First-principles data

With PBE+D3(BJ), we obtain for MgZn₂Si₃N₆ in Cm, no. 8 a shear modulus (VRH average) of 90.68 GPa, a Young's modulus E in the Hill approximation of 231.3 GPa, a highest Gamma-point phonon wavenumber of the calculated cell of 1023 1/cm and an E_mix (ref. ZnSiN₂ and MgSiN₂, both R3m) of -9.170 meV per atom.
Calculations on CoZnTe₂ in R3m, no. 160 with MACE-MPA-0 (machine-learned potential) yield a shear modulus (VRH average) of 17.04 GPa, a Young's modulus E in the Hill approximation of 44.94 GPa, a single-crystal elastic constant C11 of 67.40 GPa, a single-crystal elastic constant C12 of 32.02 GPa, a single-crystal elastic constant C13 of 23.73 GPa and a single-crystal elastic constant C33 of 78.45 GPa.
Calculations on CoNi3HfZrSi4 in P2 with MACE-MPA-0 (machine-learned potential) yield a shear modulus (VRH average) of 84.28 GPa, a Young's modulus E in the Hill approximation of 216.2 GPa, a highest Gamma-point phonon wavenumber of the calculated cell of 464.6 1/cm, an E_mix (ref. Co₄HfZrSi₄ and Ni₄HfZrSi₄, both Cmmm) of 5.684 meV per atom, a Poisson's ratio ν_H in the Hill approximation of 0.283 and an isotropic aggregate V_P of 6.088 km/s.
With PET-OMat-S (machine-learned potential), we obtain for ZrTi₃Ge₄Si₄ in C222, no. 21 a shear modulus (VRH average) of 85.63 GPa, a Young's modulus E in the Hill approximation of 207.1 GPa, a highest Gamma-point phonon wavenumber of the calculated cell of 368.8 1/cm, an E_mix (ref. TiGeSi and ZrGeSi, both F222) of 16.93 meV per atom, a Poisson's ratio ν_H in the Hill approximation of 0.209 and an isotropic aggregate V_P of 6.460 km/s.
With MACE-MPA-0 (machine-learned potential), we obtain for Ti₂N₂O in Cmc2₁, no. 36 a shear modulus (VRH average) of 25.73 GPa, a Young's modulus E in the Hill approximation of 68.77 GPa, a Poisson's ratio ν_H in the Hill approximation of 0.337, an isotropic aggregate V_P of 6.158 km/s, a transverse elastic wave velocity in the polycrystal of 3.057 km/s and a θ_D^el of 398.3 K.
Calculations on BiSbSe₂Te in R-3m, no. 166 with SevenNet-0+D3(BJ) (machine-learned potential) yield a shear modulus (VRH average) of 13.81 GPa, a Young's modulus E in the Hill approximation of 37.43 GPa, a single-crystal elastic constant C11 of 67.92 GPa, a single-crystal elastic constant C12 of 34.41 GPa, a single-crystal elastic constant C13 of 33.34 GPa and a single-crystal elastic constant C33 of 52.57 GPa.
Calculations on RuIr₃ in Pm-3m, no. 221 with PET-OMAD-S (machine-learned potential) yield a shear modulus (VRH average) of 263.2 GPa, a Young's modulus E in the Hill approximation of 639.2 GPa, a ΔE_mix vs. Fm-3m Ir and Fm-3m Ru of -45.67 meV per atom, a Poisson's ratio ν_H in the Hill approximation of 0.214, an isotropic aggregate V_P of 5.972 km/s and a transverse elastic wave velocity in the polycrystal of 3.601 km/s.
Calculations on Hg₃ZnS₂Te₂ in Cm, no. 8 with PET-OMAD-S (machine-learned potential) yield a shear modulus (VRH average) of 15.01 GPa, a Young's modulus E in the Hill approximation of 40.90 GPa, a highest Gamma-point phonon wavenumber of the calculated cell of 267.9 1/cm, a Poisson's ratio ν_H in the Hill approximation of 0.362, an isotropic aggregate V_P of 3.081 km/s and a transverse elastic wave velocity in the polycrystal of 1.431 km/s.
With r²SCAN+rVV10, we obtain for Sc₂O₃ in R-3c, no. 167 a shear modulus (VRH average) of 89.68 GPa, a Young's modulus E in the Hill approximation of 232.9 GPa, a single-crystal elastic constant C11 of 338.4 GPa, a single-crystal elastic constant C12 of 164.0 GPa, a single-crystal elastic constant C13 of 122.2 GPa and a single-crystal elastic constant C33 of 265.9 GPa. Measurements on Sc2O3 (Ia-3) find a Young's modulus of 241.24 GPa (ceramic, transparent, low porosity). Measurements on Sc2O3 (cubic, Ia-3) find a shear modulus of 90 GPa (293 K).
Calculations on CoIrNi₆Ge₄Si₄ in Pm, no. 6 with PET-OMat-S (machine-learned potential) yield a shear modulus (VRH average) of 63.44 GPa, a Young's modulus E in the Hill approximation of 167.7 GPa, a highest Gamma-point phonon wavenumber of the calculated cell of 402.2 1/cm, an E_mix (ref. CoNi₃Ge₂Si₂ and IrNi₃Ge₂Si₂, both Pm) of -0.051 meV per atom, a Poisson's ratio ν_H in the Hill approximation of 0.322 and an isotropic aggregate V_P of 5.518 km/s.
With PET-OMAD-S (machine-learned potential), we obtain for c-BP a shear modulus (VRH average) of 133.5 GPa, a Young's modulus E in the Hill approximation of 313.0 GPa, a single-crystal elastic constant C11 of 299.8 GPa, a single-crystal elastic constant C12 of 89.20 GPa and a single-crystal elastic constant C44 of 156.4 GPa. Measurements on it find a shear modulus of 136 GPa, a Young's modulus of 324 GPa, a C11 of 354 GPa (single crystal, picosecond interferometry at room temperature), a C12 of 100 GPa (293 K) and a C44 of 190 GPa (single crystal, picosecond interferometry at room temperature).
With DFT (PBEsol), we obtain for Mg₄ZnO₅ in I4/m, no. 87 a shear modulus (VRH average) of 113.2 GPa, a Young's modulus E in the Hill approximation of 276.7 GPa, a single-crystal elastic constant C11 of 300.2 GPa, a single-crystal elastic constant C12 of 92.93 GPa and a single-crystal elastic constant C13 of 104.6 GPa.
Calculations on LiZnP in F-43m with DFT (PBE) yield a shear modulus (VRH average) of 51.11 GPa, a Young's modulus E in the Hill approximation of 121.0 GPa, a single-crystal elastic constant C11 of 125.8 GPa, a single-crystal elastic constant C12 of 32.96 GPa, a single-crystal elastic constant C44 of 54.52 GPa and a Poisson's ratio ν_H in the Hill approximation of 0.184.
With MACE-MPA-0+D3(BJ) (machine-learned potential), we obtain for HfZrGeSiO₈ in I-4, no. 82 a shear modulus (VRH average) of 94.55 GPa, a Young's modulus E in the Hill approximation of 248.8 GPa, a single-crystal elastic constant C11 of 397.0 GPa, a single-crystal elastic constant C12 of 163.5 GPa, a single-crystal elastic constant C13 of 149.3 GPa and a single-crystal elastic constant C33 of 321.9 GPa.
Calculations on SnPtS₂Se₂ in Imm2, no. 44 with r²SCAN+D3(BJ) yield a shear modulus (VRH average) of 29.91 GPa, a Young's modulus E in the Hill approximation of 74.15 GPa and a Poisson's ratio ν_H in the Hill approximation of 0.240.
With DFT (PBEsol), we obtain for GaAlAsSb in Pmm2, no. 25 a shear modulus (VRH average) of 34.27 GPa and a Young's modulus E in the Hill approximation of 86.46 GPa.
With MACE-MPA-0 (machine-learned potential), we obtain for Zn₁₂SeSTe₁₀ in P1, no. 1 a shear modulus (VRH average) of 21.17 GPa, a Young's modulus E in the Hill approximation of 55.22 GPa, a highest Gamma-point phonon wavenumber of the calculated cell of 257.6 1/cm, an E_mix (ref. Zn₆SeTe₅ and Zn₆STe₅, both C2) of -0.093 meV per atom, a Poisson's ratio ν_H in the Hill approximation of 0.304 and an isotropic aggregate V_P of 3.770 km/s.
With Stillinger-Weber (force field), we obtain for HgZn₃TeSe₃ in Cm, no. 8 a shear modulus (VRH average) of 27.44 GPa, a Young's modulus E in the Hill approximation of 72.33 GPa, a highest Gamma-point phonon wavenumber of the calculated cell of 315.1 1/cm, an E_mix (ref. HgZn₃Se₄ and HgZn₃Te₄, both Cm) of 17.58 meV per atom, a Poisson's ratio ν_H in the Hill approximation of 0.318 and an isotropic aggregate V_P of 4.067 km/s.
Calculations on TiSnSi₈C₁₀ in Pm, no. 6 with MACE-MPA-0+D3(BJ) (machine-learned potential) yield a shear modulus (VRH average) of 122.9 GPa, a Young's modulus E in the Hill approximation of 306.4 GPa, a highest Gamma-point phonon wavenumber of the calculated cell of 838.7 1/cm and an E_mix (ref. SnSi₄C₅ and TiSi₄C₅, both R3m) of -14.90 meV per atom.
With MACE-MPA-0 (machine-learned potential), we obtain for YAl₃N₄ in Cmmm, no. 65 a shear modulus (VRH average) of 137.1 GPa, a Young's modulus E in the Hill approximation of 340.3 GPa, a Poisson's ratio ν_H in the Hill approximation of 0.241, an isotropic aggregate V_P of 9.317 km/s, a transverse elastic wave velocity in the polycrystal of 5.444 km/s and a θ_D^el of 830.7 K.
With DFT-LDA, we obtain for KCl in Pm-3m, no. 221 a shear modulus (VRH average) of 16.46 GPa, a Young's modulus E in the Hill approximation of 41.72 GPa, a single-crystal elastic constant C11 of 64.04 GPa, a single-crystal elastic constant C12 of 12.83 GPa, a single-crystal elastic constant C44 of 12.15 GPa and a highest Gamma-point phonon wavenumber of the calculated cell of 172.9 1/cm. In experiments on KCl (Fm-3m), the shear modulus is 10.2 GPa (polycrystal, 99% dense). In experiments on KCl (cubic, Fm-3m), the Young's modulus is 25 GPa (293 K, polycrystalline average calculated from single-crystal elastic data).
With DFT (PBEsol), we obtain for InAl₂PAs₂ in Cm, no. 8 a shear modulus (VRH average) of 36.63 GPa and a Young's modulus E in the Hill approximation of 93.73 GPa.
With MACE-MPA-0 (machine-learned potential), we obtain for YSc2In2N5 in I4mm a shear modulus (VRH average) of 103.3 GPa, a Young's modulus E in the Hill approximation of 254.7 GPa, a single-crystal elastic constant C11 of 346.4 GPa, a single-crystal elastic constant C12 of 71.60 GPa, a single-crystal elastic constant C13 of 100.4 GPa and a single-crystal elastic constant C33 of 215.0 GPa.
With SevenNet-0 (machine-learned potential), we obtain for Cs3KAg2Bi2 in Pm (remark: doubtful: it relaxed to a cell whose proportions differ from the given one's by over 8%) a shear modulus (VRH average) of 4.43 GPa, a Young's modulus E in the Hill approximation of 11.70 GPa, a highest Gamma-point phonon wavenumber of the calculated cell of 168.0 1/cm, an E_mix (ref. K₂AgBi and Cs₂AgBi, both Cmcm) of 7.115 meV per atom, a Poisson's ratio ν_H in the Hill approximation of 0.321 and an isotropic aggregate V_P of 1.815 km/s.